Computed values

crystal	space group	system	functional	remark	result	experimental value
2H-tungsten ditelluride	#194	ultrathin sheet, 2 layers	revTPSS	-	hole mass (harmonic mean over directions) 0.421 m_e	-
TaCr2	P63/mmc	(10-10) surface, 4.2 Å film	PBEsol	doubtful	mean distance to the nearest neighbour 2.363 Å; distance between the film's outermost nuclei 2.459 Å; shortest distance between two atoms 2.143 Å	-
Ag2S (silver sulfide)	#63	N_S, 1 in 8	SCAN	doubtful	net spin moment of the cell 0.447 μB; largest spin moment on one atom 0.125 μB	-
La4N3H3	P2/m	-	PBEsol	-	density 5.933 g/cm³; mean distance to the nearest neighbour 2.441 Å; lattice constant a 5.991 Å; lattice constant b 4.004 Å; lattice constant c 7.013 Å; β of the conventional cell 91.92 °	-
IrCu	#166	neutral B_i, 32-atom cell	PBE	-	density of states within about 0.4 eV of the Fermi level 0.864 states/eV per atom	-
AuAg	#59	(010) surface plane, 12.1 Å film	PBEsol	-	density of states within about 0.2 eV of the Fermi level 0.321 states/eV per atom	-
HfO2	Pca21	neutral Hf vacancy, 24-atom cell	HSE03	-	theoretical widest gap near the Fermi level 3.308 eV; theoretical gap between filled and empty levels 0.790 eV; net spin moment of the cell 4 μB; largest spin moment on one atom 0.861 μB	undoped HfO2 (P21/c): band gap = 5.9 eV
CoPdTe4	#10	neutral V_Pd, 24-atom cell	LDA	-	mean outward shift of the defect site's first shell of neighbours -0.022 Å; largest shift of a host atom 0.161 Å	-
PtNi7	#12	Pd_Ni (site 4 of 4), 14.3% Pd	r²SCAN	-	density of states within about 0.4 eV of the Fermi level 1.091 states/eV per atom; spin polarisation near the Fermi level -72.26 %; net spin moment of the cell 5.237 μB; largest spin moment on one atom 0.899 μB	-
Ba4ZrPb3O12	#229	-	LDA	-	density 8.017 g/cm³; mean distance to the nearest neighbour 2.271 Å; lattice constant a 8.445 Å; mean distance from Zr to its 6 nearest neighbours 2.069 Å; mean distance from Pb to its 6 nearest neighbours 2.126 Å	-
Y2ScInF12	I-42m	-	HSE03	doubtful: it includes the strain energy of another functional's geometry	energy of mixing from YScF6 and YInF6 in the C2 structure -1.691 meV/atom	-
In3Al2BN6	#157	-	TPSS	doubtful: the cell and its end members may not have kept one structure	energy of mixing from InAlN2 and InBN2 in the P3m1 structure -3.642 meV/atom	-